Calculated properties

Within PBE, SnCd2Te3 (No. 139) is found to have a formation energy from the elements of -0.28 eV per atom.
Within LDA, GaSc3O6 (No. 146) (remark: doubtful: it includes the strain energy of another functional's geometry) is found to have a formation energy from the elements of -3.45 eV per atom.
Within SevenNet-0 (machine-learned potential), zircon-type ScPO4 (I41/amd) is found to have a formation energy from the elements of -2.94 eV per atom.
Within PBEsol, Hf2TaTiSi8 (Pm) is found to have a formation energy from the elements of -0.58 eV per atom.
Within LDA, Ca2MgP2O8 (No. 166) (remark: doubtful: it includes the strain energy of another functional's geometry) is found to have a formation energy from the elements of -3.09 eV per atom.
Within PW91, wurtzite ZnO (P63mc) is found to have a formation energy from the elements of -1.51 eV per atom. In the lab, ZnO (P63mc) shows a formation enthalpy of -348.3 kJ/mol (zincite, 298 K).
Within PBEsol, Sc3Al2InN6 (Pmm2) is found to have a formation energy from the elements of -1.37 eV per atom.
Within PBEsol, CoNiCu (I4mm) is found to have a formation energy from the elements of 0.06 eV per atom.
mohite (Cu2SnS3) was studied in PET-MAD-S 1.6 (machine-learned potential), where its formation energy from the elements equals -0.45 eV per atom. In experiments on it, the formation enthalpy is -263.8 kJ/mol (powder, measured enthalpy of 2CuS + SnS reaction).
HfSn3O8 (No. 111) was studied in LDA (remark: doubtful: it includes the strain energy of another functional's geometry), where its formation energy from the elements equals -2.35 eV per atom.
ZrTiN2 (R-3m) was studied in PBE, where its formation energy from the elements equals -1.71 eV per atom.
Within MACE-MPA-0 (machine-learned potential), Ga4P2AsSb (No. 156) is found to have a formation energy from the elements of -0.29 eV per atom.
wurtzite MgO (No. 186) was studied in PBE, where its formation energy from the elements equals -2.66 eV per atom. Measurements on MgO (periclase, Fm-3m) find a formation enthalpy of -601.49 kJ/mol (298 K, calorimetry).
Ta2VC3 (No. 71) was studied in MACE-MPA-0 (machine-learned potential), where its formation energy from the elements equals -0.57 eV per atom.
A sheet of Zr2Sn2SSe7 (Cm) (1 layer) was studied in PBE+D3(BJ), where its formation energy from the elements equals -0.72 eV per atom.
Within r2SCAN+rVV10, In6Al5GaS6Se6 (No. 157) (remark: doubtful: it includes the strain energy of another functional's geometry) is found to have a formation energy from the elements of -0.77 eV per atom.
Within PBEsol, Si3Ge2Sn (No. 44) is found to have a formation energy from the elements of 0.08 eV per atom.
Within PET-OMat-S (machine-learned potential), Cs2SnGeBr4Cl2 (No. 47) is found to have a formation energy from the elements of -1.38 eV per atom.
Li4ZrPbO6 (No. 5) was studied in r2SCAN (remark: doubtful: it includes the strain energy of another functional's geometry), where its formation energy from the elements equals -2.31 eV per atom.
Within LDA, TiPd3Si3Ge (No. 6) (remark: doubtful: it includes the strain energy of another functional's geometry) is found to have a formation energy from the elements of -0.52 eV per atom.
Within r2SCAN+rVV10, a sheet of Bi2Sb2S3Te3 (Cm) (1 layer) (remark: doubtful: it includes the strain energy of another functional's geometry) is found to have a formation energy from the elements of -0.21 eV per atom.
Within PBE, NbSi2C3 (Cmc21) is found to have a formation energy from the elements of 0.00 eV per atom.
A nanosheet of Sn2ReWS8 was studied in PET-OMat-S (machine-learned potential), where its formation energy from the elements equals -0.24 eV per atom.
Cu3Mg2CdP4 (No. 111) was studied in PBEsol, where its formation energy from the elements equals -0.09 eV per atom.
beta-NaFeO2-type LiInSe2 was studied in SCAN (remark: doubtful: it includes the strain energy of another functional's geometry), where its formation energy from the elements equals -1.01 eV per atom.
Within PBEsol, PtPdGeSi (P21/m) is found to have a formation energy from the elements of -0.60 eV per atom.
In2Ga4Al6As3P9 (No. 1) was studied in PET-OMAD-S (machine-learned potential), where its formation energy from the elements equals -0.41 eV per atom.
Within revPBE+D3, In3Sn (No. 65) (remark: doubtful: it includes the strain energy of another functional's geometry) is found to have a formation energy from the elements of 0.01 eV per atom.
tetragonal LaC2 (No. 139) was studied in r2SCAN, where its formation energy from the elements equals -0.40 eV per atom. Measurements on it find a formation enthalpy of -17 kcal/mol, or -0.246 eV/atom (298 K).
Within PET-OMat-S (machine-learned potential), CdGeN2 (No. 156) is found to have a formation energy from the elements of 0.28 eV per atom.
FeCoSi4 (No. 166) was studied in MACE-MPA-0 (machine-learned potential), where its formation energy from the elements equals -0.39 eV per atom.
Within SevenNet-l3i5 (machine-learned potential), ZrSe3 (P21/m) (remark: doubtful: it includes the strain energy of another functional's geometry) is found to have a formation energy from the elements of -1.04 eV per atom.